Computed values

According to LDA, BiTaTe4 (P-6m2) (remark: doubtful: it includes the strain energy of another functional's geometry) has an energy of formation of -0.06 eV/atom. According to optB88-vdW, Ti2MoWCN (Imm2, no. 44) has a volume of 12.7 Å³/atom. At the PET-OMat-S (machine-learned potential) level, CaMgH4 (P21/m, no. 11) (-2.25% isotropic strain within the (010) plane) shows a volume of 10.4 Å³/atom. At the MACE-MPA-0 (machine-learned potential) level, B2 PtTi shows a volume of 16.1 Å³/atom. Measurements on it find a volume of 16.26 Å³/atom (diffraction). According to PBE, MgGeO3 (magnesium metagermanate) (Cm, no. 8) has an energy of formation of -1.94 eV/atom. In experiments on MgGeO3 (phase not stated), the formation enthalpy is -1208.3 kJ/mol (298 K). At the Tersoff (force field) level, GeSi3 (Cm, no. 8) (-3% isotropic strain within the (001) plane) shows a volume of 19.7 Å³/atom. At the LDA level, Fe2CoNi (P4/mmm, no. 123) (remark: doubtful) shows a spin polarisation near the Fermi level of 24.28 %. According to PBE+D3(BJ), trigonal Te (P3121) (-3% biaxial strain in the (0001) plane) has an energy relative to the unstrained cell of 9.051 meV/atom and a mean in-plane stress, positive in tension of -1.629 GPa. At the PET-OMAD-S (machine-learned potential) level, Si2As3PO14 (P1, no. 1) (-1% isotropic strain within the (001) plane) shows an energy relative to the unstrained cell of 1.993 meV/atom and a mean in-plane stress, positive in tension of -3.043 GPa. According to PBEsol, a sheet of SnSeTe has a mean distance to the nearest neighbour of 2.795 Å, a height between the outermost atoms of 3.393 Å, a lattice constant a of 3.904 Å and a mean distance from the Sn site to its 6 nearest neighbours of 2.824 Å. According to PBEsol, L10 NiPt has a density of states within about 0.2 eV of the Fermi level of 1.490 states/eV per atom, a mean Fermi velocity of 3.290 10⁵ m/s, a spin polarisation near the Fermi level of -50.36 % and a largest spin moment on one atom of 0.745 μB. When Ni0.5Pt0.5 (alloy, Fm-3m) is measured, the ordered moment is 0.28 μB (for Ni, magnetic diffuse neutron scattering). According to HSE06, LiHgO (C2/c, no. 15) (under 2.5 GPa) has a calculated band gap of 2.00 eV. At the MACE-MPA-0 (machine-learned potential) level, Pb4HgSnTe6 (P-3m1, no. 164) shows a volume of 33.9 Å³/atom. At the PBEsol level, chalcopyrite ZnSiAs2 (I-42d) (-1% biaxial strain in the (001) plane) shows a volume of 21.2 Å³/atom. According to SevenNet-0 (machine-learned potential), LiMn2Te4 (Fd-3m, no. 227) has an energy of formation of -0.28 eV/atom. According to PBEsol, NbP (niobium phosphide) (I41md, no. 109) (+1.5% isotropic strain within the (100) plane) has an energy relative to the unstrained cell of 6.334 meV/atom and a mean in-plane stress, positive in tension of 4.447 GPa. According to PBE, LuVFe5Al6 (Imm2, no. 44) has a net moment of 0.51 μB/atom. At the PBE+U level, Sr2CrAs2O9 (P21/m) shows a lattice constant a of 8.372 Å, a lattice constant b of 5.848 Å, a lattice constant c of 9.055 Å and a β of the conventional cell of 114.6 °. At the SevenNet-0 (machine-learned potential) level, MoNb5N6 (Cmmm, no. 65) shows an energy of formation of -0.83 eV/atom. According to PBEsol, Ga3P2As (Imm2, no. 44) has an energy of formation of -0.37 eV/atom. According to PBEsol, Zr3MoN4 (Cmmm) has a longest distance from Zr to its first shell of neighbours of 2.243 Å. At the PBEsol level, CaZn4Cu (Cmmm) (+1.5% biaxial strain in the (001) plane) shows a density of states within about 0.2 eV of the Fermi level of 0.441 states/eV per atom and a mean in-plane stress, positive in tension of 2.074 GPa. According to GW (G₀W₀@PBE), WMoS2Se2 (P-6m2, no. 187) has a calculated band gap of 1.24 eV. When WMoS2Se2 (alloy, P63/mmc) is measured, the optical gap is 1.74 eV (nanostructure, UV-Vis absorbance). At the PBEsol level, ZrRu3C (Pm-3m, no. 221) shows a lowest optical phonon at the zone centre (negative if imaginary) of 164.3 cm⁻¹. At the MACE-MPA-0 (machine-learned potential) level, In2GaAlO6 (R3) (remark: without LO-TO splitting) shows a top optical phonon of 628 cm-1. According to EAM (force field), AuBe5-type ZrNi5 (-1.2% isotropic strain within the (111) plane) has an energy relative to the unstrained cell of 2.939 meV/atom and a mean in-plane stress, positive in tension of -3.361 GPa. At the PBE level, ScInAlN3 (P3m1) (-1.5% biaxial strain in the (10-10) plane) shows a mean electron mass of 0.53 m_e. According to BLYP, PdCu3InBi (P-6m2, no. 187) (under 2 GPa) (remark: doubtful) has a density of states within about 0.2 eV of the Fermi level of 0.312 states/eV per atom. At the PBE level, GaAlP2 (P-4m2) shows a static permittivity of 11.6. At the non-SCC DFTB (tight binding) level, w-boron nitride (under uniaxial strain of -1.5% in the [0001] direction) shows a mean electron mass of 0.68 m_e. According to PBEsol, Sc3AlN4 (Cmmm, no. 65) (+0.8% isotropic strain within the (001) plane) has a calculated band gap of 0.19 eV. At the r2SCAN level, cubic perovskite cesium cadmium bromide (Pm-3m, no. 221) shows a mean electron mass of 0.19 m_e.